Computed values

LDA gives AgCNTe (Pnnm) (remark: doubtful: it includes the strain energy of another functional's geometry) an E_f of 0.47 eV per atom.

HSEsol gives Cd2CoPtN (P4/mmm) a lowest q = 0 optical phonon frequency ν_opt (minus sign if imaginary) of -45.76 cm-1.

r2SCAN+rVV10 gives C₁₄H₁₄N₄Se₄ (P1̄) (remark: doubtful: it includes the strain energy of another functional's geometry) an E_f of 0.08 eV per atom.

HSE06+D3 predicts that Al₆Te₂Se₃S (P3m1) (ε_biax = -2% in the (0001) plane) has a me* of 0.48 m_0.

Experimentally, LiTaO3 (R3c) has a volume of 10.56 Å³/atom (diffraction). r2SCAN gives ferroelectric LiTaO₃ (R3c) a volume of 10.5 Å³ per atom.

PBEsol+DMFT predicts that intermetallic CoNi₄Ag₃ (P4mm) (ε_biax = +1.5% in the (100) plane) has a largest local d moment surviving at long times in the paramagnet of 1.580 μB and a max. d-shell μ_inst of 1.838 μB.

PET-OMat-S (machine-learned potential) predicts that the lanthanum indium copper telluride LaInCu₂Te₄ (P2/m) has an E_f of -0.54 eV per atom.

r2SCAN+D3(BJ) predicts that C₂F₆Hg₂O₆S₂ (P1̄) (3 GPa) (remark: doubtful) has a directional harmonic mean hole mass ⟨1/mh*⟩⁻¹ of 5.828 m_0.